## Ni6Pt in C2/m, No. 12
r2SCAN results
mass per unit volume: 11.42 g/cc
energy relative to the most stable decomposition products: 31 meV/atom
cohesive energy: 4.82 eV atom⁻¹
DOS at the Fermi level: 1.23 per eV per atom

## (1 0 5)-oriented CaNi2Ga2 surface in I4/mmm, No. 139
r2SCAN results
γ_surf: 1.18 J/m2

## Zr2Cu2Ga3 in Cmcm, No. 63
r2SCAN results
V/N: 16.3 Å³/atom

## Ti35VBeGe35 in P1, No. 1
r2SCAN results
remark: the magnetic order is undecided
net magnetization: 0.00 μB/atom

## LiTl11Pa4F32 in P1, (011) surface
r2SCAN results
remark: perhaps lowered by a distortion
γ_surf: 0.23 J/m2

## Ba5LaTh25P32 in P2/m
r2SCAN results
compression modulus: 84 GPa

## scheelite-type LuAsO4
HSE06 results
calculated direct gap E_g^dir: 5.87 eV

## (20-21)-oriented Zr3Os3SiP2 surface in P-62m, No. 189
PBEsol results
γ_surf: 2.28 J/m2

## (1 1 0)-oriented Li2V4O11 surface in C2/m, No. 12
r²SCAN+U+rVV10 results
γ_surf: 0.27 J/m2

## (0 0 1)-oriented CuGeO3 surface in P-1, No. 2
r²SCAN+U+rVV10 results
γ_surf: 0.38 J/m2

## Sc6Ti6Ta4C15 in Im-3m, No. 229
r2SCAN results
shear modulus: 175 GPa
Young's modulus E: 419 GPa

## (0 2 1)-oriented Zr3WC4 surface in Cmmm, No. 65
r2SCAN results
workfunction: 3.30 eV

## HfSn6O8 in R-3
r2SCAN results
heat of formation: -1.79 eV atom⁻¹

## CuV2O6 in Pbam, No. 55
HSE06 results
calculated VBM–CBM gap: 3.48 eV

## (11-20)-oriented PbLa7GaAl7O24 surface in R3, No. 146
r2SCAN results
remark: may be polar
γ_surf: 1.47 J/m2

## TaBO4 in I4_1/amd, No. 141
HSE06 results
remark: without LO-TO splitting
ω_max(Γ): 1014 1/cm

## Rb2Re3N6H in P6_3/mcm, No. 193
r²SCAN+rVV10 results
heat of formation: -0.08 eV atom⁻¹

## Sb2AsS2 in C2/m, No. 12
HSE06+D3 results
V/N: 22.5 Å³/atom
observed: volume = 24.04 Å³/atom (diffraction)

## GdRh3 in R-3m, No. 166
r2SCAN results
compression modulus: 176 GPa

## Y11Al23Ge2N36 in P1, No. 1
r²SCANh results
net magnetization: 0.00 μB/atom

## ScAlSe3 in C2/m, (20-1) surface
r2SCAN results
γ_surf: 0.10 J/m2

## TlVO3 in Pbcm, No. 57
r²SCAN+rVV10 results
net magnetization: 0.00 μB/atom

## La23EuCu23ZnBi32 in P1, No. 1
r²SCAN+rVV10 results
compression modulus: 69 GPa

## LiZrIrSi in F-43m, (110) surface
PBEsol results
workfunction: 3.33 eV

## NaAg3HfTe4 in P-43m, No. 215
HSE06 results
calculated VBM–CBM gap: 2.45 eV

## InAlCl4 in P212121
r2SCAN results
shear modulus: 4 GPa
Young's modulus E: 10 GPa

## TiGeSb6Te12 in P3m1, No. 156
r²SCAN+rVV10 results
heat of formation: -0.21 eV atom⁻¹

## Cs4SnTe2Se2 in Pnma, No. 62
HSE06 results
calculated direct gap E_g^dir: 2.48 eV
calculated electronic band gap E_g with SOC included: 2.29 eV

## Ag2Al6AsP3S4 in Pmc2_1, No. 26
r2SCAN results
compression modulus: 76 GPa

## BeGaAlO4 in Pnma, No. 62
HSE06 results
calculated VBM–CBM gap: 6.51 eV

## V5FeNi2 in P-4m2, No. 115
r2SCAN results
maximum on-site magnetic moment: 2.35 μ_B
saturation magnetisation μ_0M_s: 0.00 T
Fermi-level spin polarization magnitude: 0.00 %
magnetic energy difference ΔE = E_other − E_FM (lowest-energy other order): -31 meV per magnetic atom

## RhGaAl2 in P63/mmc, (10-10) surface
r2SCAN results
workfunction: 4.26 eV